DFT results

According to rVV10, SmCsGeSe4 (space group P212121, No. 19) has a formation energy of -1.1 eV per atom.
According to HSE06, Hf3Ge2 (space group P4/mbm, No. 127) has a formation energy of -0.8 eV per atom.
At the PET-MAD (a learned potential that was trained on r2SCAN), at its own relaxed structure and not DFT's level, sphalerite-type CuF shows a formation energy of -0.9 eV per atom.
At the BEEF-vdW level, IrAs3 (space group Im-3) shows a formation energy of -0.3 eV per atom.
According to LAK, LaRhO3 (space group Pnma) has a formation energy of -2.5 eV per atom.
At the r2SCANh level, NdB6 (space group Pm-3m, No. 221) shows a formation energy of -0.6 eV per atom. When it is measured, the formation enthalpy is -327 kJ/mol (at 298 K).
At the HSEsol level, InBr3 (space group C2/m, No. 12) shows a formation energy of -1.0 eV per atom. In the lab, it shows a formation enthalpy of -406.3 kJ/mol (298 K).
At the MACE-MPA-0 (a learned potential that was trained on PBE), at its own relaxed structure and not DFT's level, D024 Pd3Hf shows a formation energy of -0.9 eV per atom. In experiments on Pd3Hf (P63/mmc), the formation enthalpy is -354 kJ/mol.